[GGA-PBEsol] NbS2 (space group I4/m): average volume per atom = 21.3 Å³ per atom
[r²SCAN] Zr3BN (space group Cmcm): average volume per atom = 15.0 Å³ per atom
[r2SCAN+rVV10] NaAl5Ge (space group P4/nmm): average volume per atom = 17.9 Å³ per atom
[r²SCAN] lanthanum oxide (space group Pnma): average volume per atom = 15.9 Å³ per atom; vs measured: La2O3 (Ia-3): volume 18.62 Å³/atom (diffraction)
[r²SCAN] Mn7Ni2Ga7 (space group Pmm2): average volume per atom = 13.7 Å³ per atom
[r²SCAN] Ni3GeSi5 (space group Imm2): average volume per atom = 13.4 Å³ per atom
[r²SCAN] K3PtO4 (space group Pnnm): average volume per atom = 19.6 Å³ per atom
[r²SCAN] NaSr3Be3(BO3)3F4 (space group R3m): average volume per atom = 11.6 Å³ per atom; vs measured: volume 11.38 Å³/atom (93 K, diffraction)
[r2SCAN+D4] LiUO2(AsO4)·4H2O (space group P4/n): average volume per atom = 10.7 Å³ per atom; vs measured: volume 11.02 Å³/atom (diffraction)
[r2SCAN+rVV10] Cs10Si4Te3 (space group R3m): average volume per atom = 46.1 Å³ per atom
[r2SCAN+U] Ti21W2O48 (space group Pmm2): average volume per atom = 10.6 Å³ per atom
[r²SCAN] TiWC2 (space group I4_1/amd): average volume per atom = 10.1 Å³ per atom